Task: estimate the PBE+U result for pyrochlore Mn<sub>2</sub>O<sub>7</sub>Sc<sub>2</sub>.
Answer: volume 10 Å^3/atom

Task: estimate the PBE result for bcc Fe (space group Im-3m).
Answer: magnetization M 2.2 μB/atom
Experiment gives Fe (Im-3m) a saturation moment per atom of 2.2 μB (bcc).

Q: What does PBE0@PBE give for BrSSb (space group Pnma, orthorhombic) (ε<sub>biax</sub> = +1.2% in the (100) plane)?
A: The theoretical bandgap energy is 2.9 eV.
When unstrained BrSSb (Pnma) is measured, the band gap is 2.2 eV.

Q: What does optB86b-vdW give for CNTi<sub>2</sub> (space group R-3m, rhombohedral) (under 7.5 GPa)?
A: The mean density of states in a window of roughly ±0.2 eV centred on E<sub>F</sub> is 0.318 states/eV per atom and the average Fermi velocity is 6.177 10⁵ m/s.

Task: estimate the HSE06 result for TiO2 (space group P6222) (+1.5% shear strain between [1-100] and [11-20]).
Answer: theoretical minimum direct band gap 5.159 eV
In the lab, unstrained TiO2 (anatase, I41/amd) shows a smallest direct gap of 3.5 eV.

Task: estimate the Vashishta (force field) result for alpha-quartz SiO2 (space group P3121) (-1.5% biaxial strain in the (0001) plane).
Answer: volume 12 Å^3/atom
Experimentally, unstrained SiO2 (P3221) has a volume of 13.03 Å³/atom (diffraction).

Q: What does PET-MAD-S 1.6 (machine-learned potential) give for Al<sub>3</sub>Ga<sub>3</sub>N<sub>5</sub>P (space group P3m1, trigonal) (remark: without LO-TO splitting)?
A: The maximum zone-center phonon frequency (no LO-TO splitting) is 786 cm⁻¹.

Task: estimate the PET-MAD-S 1.6 (machine-learned potential) result for AlCu (space group Fd-3m, cubic).
Answer: formation enthalpy -0.1 eV per atom
When AlCu (C2/m) is measured, the formation enthalpy is -9.8 kcal/mol (298 K).

Q: What does r2SCAN give for GaInTe<sub>3</sub> (space group P6<sub>3</sub>/mmc, hexagonal)?
A: The formation enthalpy is -0.2 eV per atom.

Task: estimate the HSE06 result for a nanosheet of HfS<sub>2</sub>Se<sub>2</sub>V.
Answer: magnetization M 0.2 μB/atom

Q: What does LDA give for Co<sub>4</sub>GeNi (space group P-6m2, hexagonal)?
A: The theoretical bandgap energy is 0.0 eV.

Task: estimate the HSE06 result for S<sub>8</sub>SnTiZr<sub>2</sub> (space group C2/m, monoclinic) (ε<sub>biax</sub> = +2.4% in the (100) plane).
Answer: theoretical bandgap energy 0.3 eV

Task: estimate the PBE result for Sc2InGaN4 (space group P2/m).
Answer: volume 11 Å^3/atom

Task: estimate the PBEsol result for AlBN2 (space group P3m1).
Answer: lowest ω<sub>opt</sub>(Γ) (< 0 if imaginary) 301.7 cm⁻¹ and one-third of the trace of the high-frequency dielectric tensor 4.936

Q: What does PBEsol give for ordered TiSe<sub>0.5</sub>S<sub>0.5</sub> (space group P-6m2, hexagonal)?
A: The volume is 15 Å^3/atom.

Task: estimate the PBEsol result for Au<sub>3</sub>Ni<sub>3</sub>Sn<sub>2</sub> (space group Pm, monoclinic) (lattice parameters set to Ni<sub>3</sub>Cu<sub>3</sub>Sn<sub>2</sub> values).
Answer: mean density of states in a window of roughly ±0.2 eV centred on E<sub>F</sub> 0.429 states/eV per atom

Q: What does r2SCAN+rVV10 give for luzonite-type In<sub>0.75</sub>Ga<sub>0.25</sub>As (space group P-43m, cubic)?
A: The volume is 27 Å^3/atom.

Task: estimate the PBE+D3(BJ) result for CdHgI4 (space group P-4m2) (-2.25% biaxial strain in the (001) plane).
Answer: relative change in the (001) interplanar spacing 3.045 %

Task: estimate the PBE+D3(BJ) result for PtS<sub>2</sub> (space group P-3m1, trigonal).
Answer: elastic tensor component C<sub>44</sub> 50.62 GPa

Task: estimate the WC result for ordered Hf<sub>0.5</sub>Zr<sub>0.5</sub>O<sub>2</sub> (space group P-4m2, tetragonal) (ε<sub>biax</sub> = +1.5% in the (001) plane, all other strains zero).
Answer: energy relative to the unstrained structure 8.805 meV/atom and half-trace of the in-plane stress tensor (compression negative) 8.639 GPa

Q: What does PET-OMAD-S (machine-learned potential) give for HfV2Si3 (space group Cmmm)?
A: The volume is 14 Å^3/atom.

Q: What does PBEsol give for BAlAsSb (space group P3m1)?
A: The lowest ω<sub>opt</sub>(Γ) (< 0 if imaginary) is 50.90 cm⁻¹.

Task: estimate the PBE+D3 result for CaGa<sub>4</sub>O<sub>7</sub> (space group C2/c, monoclinic) (ε<sub>biax</sub> = +2% in the (001) plane).
Answer: electron effective mass 0.35 mₑ

Task: estimate the PBE result for α-AlO<sub>4</sub>P (ε<sub>biax</sub> = -1.6% in the (0001) plane).
Answer: theoretical bandgap energy 5.8 eV
Experimentally, unstrained AlO4P (phase not stated) has an optical gap of 8.1 eV.

Task: estimate the PET-OMat-S (machine-learned potential) result for C<sub>2</sub>PbSi (space group P3m1, trigonal) (P3m1-type order, 38% pairs of dissimilar atoms).
Answer: formation enthalpy 0.8 eV per atom

Q: What does MACE-MPA-0 (machine-learned potential) give for ordered Ge<sub>0.5</sub>Si<sub>2.5</sub>N<sub>4</sub> (space group I-4, tetragonal)?
A: The formation enthalpy is -0.9 eV per atom.

Q: What does PBEsol give for CrRb<sub>4</sub>S<sub>4</sub> (space group P-43m, cubic)?
A: The hole eff. mass (directional harmonic avg.) is 2.564 mₑ and the largest local magnetic moment (spin contribution) is 1.690 μ_B.

Task: estimate the PBE result for AgAu<sub>2</sub>Sn (space group F-43m, cubic).
Answer: volume 20 Å^3/atom

Task: estimate the PBEsol result for rock-salt SrTe (space group Fm-3m) (+2% uniaxial strain along [111]).
Answer: volume 36 Å^3/atom

Task: estimate the PBEsol result for AlMo<sub>4</sub>Se<sub>8</sub> (space group F-43m, cubic).
Answer: theoretical density 6.671 g/cm³, mean distance to the closest neighbouring atom 2.435 Å, unit-cell edge length a 10.12 Å and mean Al-site bond distance (CN = 4) 2.399 Å

Task: estimate the PBE result for As<sub>3</sub>GaIn<sub>2</sub> (space group I-4m2, tetragonal).
Answer: lowest ω<sub>opt</sub>(Γ) (< 0 if imaginary) 49.19 cm⁻¹

Task: estimate the HSE06 result for GeO<sub>8</sub>Si<sub>2</sub>Zr (space group P3m1, trigonal).
Answer: theoretical minimum direct band gap 5.852 eV